Cs3KAu4 [Pmmm] | r2SCAN | volume per atom: 37 Å3/atom
C3H7MnNO6 [Pna21] | r²SCAN+U+rVV10 | volume per atom: 9 Å3/atom [experimental value: volume = 9.60 Å³/atom (150 K, diffraction)]
La2NI2F [Ibam] | r²SCAN+rVV10 | volume per atom: 27 Å3/atom
Ba2IrAu3Sn4 [P-4m2] | r2SCAN | volume per atom: 26 Å3/atom
Mg2WMoO6 [P1] | r²SCAN+U | volume per atom: 11 Å3/atom
Ti4InSnC2 [P-6m2] | r2SCAN | volume per atom: 15 Å3/atom
KMgP3O9 [R3] | r2SCAN | volume per atom: 15 Å3/atom [experimental value: KMgP3O9 (P-6c2): volume = 13.19 Å³/atom (diffraction)]
KRuO3 [R-3] | r2SCAN | volume per atom: 15 Å3/atom
LaMg2In [P4/mmm] | r2SCAN | volume per atom: 27 Å3/atom
La12InGe5 [Immm] | r2SCAN | volume per atom: 31 Å3/atom
Ca3AgIn3Si2 [P-62m] | r2SCAN | volume per atom: 23 Å3/atom
PbPtTiO6 [P-31c] | r2SCAN | volume per atom: 12 Å3/atom
Ba5Ca2Ta3O15 [I4/m] | r2SCAN | volume per atom: 15 Å3/atom
Y2CoIr4P3 [P-4m2] | r2SCAN | volume per atom: 16 Å3/atom
Sr2Au2Ge [C2/m] | r2SCAN | volume per atom: 27 Å3/atom
Pt2InGa3 [Pmc21] | r2SCAN | volume per atom: 17 Å3/atom